Calculated properties

* Pb4 Pt1 (100) surface [P4/nbm, no. 125], 10.0 Å thick film: r2SCAN electron work function 3.99 eV
* Al4 Co3 (010) surface [Cm, no. 8], 6.8 Å thick film: PBEsol electron work function 4.15 eV
* Co1 Fe2 O3 (001) surface [I4/mmm, no. 139], 12.6 Å thick film: PBEsol electron work function 4.04 eV
* Nb1 Zn3, slab cut parallel to the (111) plane, approx. thickness 9 Å, Ir instead of the outermost Zn: PBE electron work function 5.05 eV
* orthorhombic FeB₄ (010) surface, 5.3 Å thick film: PBEsol (remark: doubtful) electron work function 5.95 eV
* Ge4 Si2 Ta3 (001) surface [C222, no. 21], 20.0 Å thick film: r2SCAN electron work function 4.37 eV
* CuSnO2 [P4mm], sheet, 2 layers: LDA (remark: doubtful) electron work function 4.95 eV
* Al6 Cu1 Ni5 (010) surface [Cmmm, no. 65], 18.3 Å thick film: PBEsol electron work function 4.78 eV
* S2 Ti1 V1, slab cut parallel to the (010) plane, thickness: approx. 12 Å, indexing: ordered cell, substitution: Zr for outermost Ti: PBEsol electron work function 3.24 eV
* MgMnGe, (001) film, about 13 Å thick, with Cd for the outermost Mg: PBE electron work function 3.70 eV
* Sr, slab cut parallel to the (101̄0) plane, around 7 Å in thickness: HSE03 (remark: doubtful: this k-mesh is coarse for a metal) electron work function 2.60 eV
* Hf2 Ni1 Ru1 (110) surface [Fm3̄m, no. 225], 11.4 Å thick film: rVV10 electron work function 4.30 eV
* ordered Zr₀.₅Ti₀.₅GeSi (100) surface [C2, no. 5], 6.6 Å thick film: PBE electron work function 4.08 eV
* Bi1 C2 Nb1 [R3m, no. 160], freestanding sheet, number of layers: 2: PBE+D3(BJ) (remark: doubtful: the k-points may have missed a band edge, or a crossing of bands) electron work function 5.70 eV
* FeB-type HfSi (100) surface [Pnma, no. 62], 3.4 Å thick film: PBEsol electron work function 3.26 eV
* C [R-3m], sheet, 2 layers: vdW-DF-C09 electron work function 4.59 eV; vs experiment: C (P63/mmc): work function 4.8 eV (film, 7 layers, Kelvin probe force microscopy in ultra-high vacuum)
* Ca1 Ge1, slab cut parallel to the (001) plane, approx. thickness 8 Å, Gd instead of the outermost Ca: LDA electron work function 3.40 eV
* body-centered cubic V (311) surface, 4.1 Å thick film: PBEsol electron work function 3.27 eV; vs experiment: V (Im-3m): work function 4.3 eV (bulk)
* Ge1 Pd1 Pt1 Si1 (100) surface [Pmn2₁, no. 31], 5.4 Å thick film: PBE electron work function 4.60 eV
* Sc3In2GaN6 [C2/m], (100) surface, 14.5 Å film: PBE electron work function 4.14 eV
* L12 LaPd3 [Pm-3m], (111) surface, 7.2 Å film: PBEsol electron work function 3.71 eV
* As2 Co1 Fe1 (100) surface [Pmn2₁, no. 31], 5.1 Å thick film: PBEsol (remark: doubtful) electron work function 4.87 eV
* B2 AgSc [Pm-3m], (110) surface, 12.0 Å film: PBEsol electron work function 3.66 eV
* B2 BeNi (110) surface, 7.3 Å thick film: r²SCAN+rVV10 electron work function 5.24 eV